We ran DFT-PBEsol on Nd2CoO4 [No. 69] (remark: not the ground state) and found that its DOS within ~0.4 eV of E_F is 1.762 states/eV per atom and its highest spin magnetic moment among all atomic sites is 2.931 Bohr magnetons.

When Fe3C [Pnma] (+0.75% biaxial strain in the (100) plane) is calculated with DFT-PBEsol, the near-E_F spin polarization is -9.51 %, the highest spin magnetic moment among all atomic sites is 1.798 Bohr magnetons and the energy difference ΔE with respect to the unstrained lattice is 1.229 meV atom⁻¹.

When In4Al2Sb3As3 [Pmm2] is calculated with PET-OMAD-S (machine-learned potential) (remark: without LO-TO splitting), the maximum zone-center phonon frequency (no LO-TO splitting) is 325 cm-1.

We ran DFT-PBE on Cu2SnAg [No. 187] (remark: without LO-TO splitting) and found that its maximum zone-center phonon frequency (no LO-TO splitting) is 246 cm-1.

We ran DFT-PBE on VNb5N6 [No. 187] (under biaxial strain of +2% in the (11-20) plane, other dimensions fixed) and found that its DOS within ~0.4 eV of E_F is 0.289 states/eV per atom, its energy difference ΔE with respect to the unstrained lattice is 18.30 meV atom⁻¹ and its average of the two in-plane principal stresses (tension taken as positive) is 13.72 GPa.

We ran DFT-PBEsol on ordered W0.375Mo0.625 [No. 5] ((001) biaxial strain, ε = -1.2%) and found that its average volume per atom is 15.2 Å³ per atom.

We ran PBE+D3 on In4Ga4S3Se5 [P3m1] and found that its conduction-band effective mass is 0.12 m_0.

When wurtzite ZnSe [P63mc] (+1% biaxial strain in the (0001) plane) is calculated with HSE06@PBE, the calculated VBM–CBM gap is 2.41 eV. Experiment gives unstrained ZnSe (wurtzite, P63mc) a band gap of 2.8 eV (0 K, direct).

We ran PBE+D3 on K4CdAs2 [No. 166] and found that its average volume per atom is 38.8 Å³ per atom. When K4CdAs2 (R-3m) is measured, the volume is 38.42 Å³/atom (diffraction).

When Li2ClI [P3m1] is calculated with DFT-PBEsol, the density ρ is 2.851 g/cc, the mean distance to the closest neighbouring atom is 2.443 angstrom, the cell length a is 4.198 angstrom, the lattice constant c is 6.725 angstrom and the mean bond length between the Li site and its 4 nearest neighbours is 2.567 angstrom.

When delta-TaN [No. 225] is calculated with DFT-PBE, the DOS at E_F is 0.428 states/eV per atom and the Fermi velocity averaged over the Fermi surface is 9.284 10⁵ m/s.

When BeCdSSe [R3m] is calculated with DFT-PBEsol, the static ε_r is 9.2.

When a nanosheet of Cu2MnBr6 (under an in-plane biaxial strain of +1.5%) is calculated with DFT (LDA), the E_vac − E_VBM is 6.03 eV.

When ordered In0.25Ga0.75P0.25As0.75 [No. 6] (uniaxially strained by -1.5% along [010]) is calculated with DFT-PBEsol (remark: doubtful: the gap is so narrow that the bands may be crossed or inverted), the calculated VBM–CBM gap is 0.09 eV.

When AlCu [P4/nmm] is calculated with DFT-r2SCAN, the DOS within ~0.2 eV of E_F is 0.345 states/eV per atom and the Fermi velocity averaged over the Fermi surface is 9.099 10⁵ m/s.

We ran DFT-PBE on ZrCrN2 [No. 123] ((001) biaxial strain, ε = +2.25%) and found that its average volume per atom is 11.3 Å³ per atom.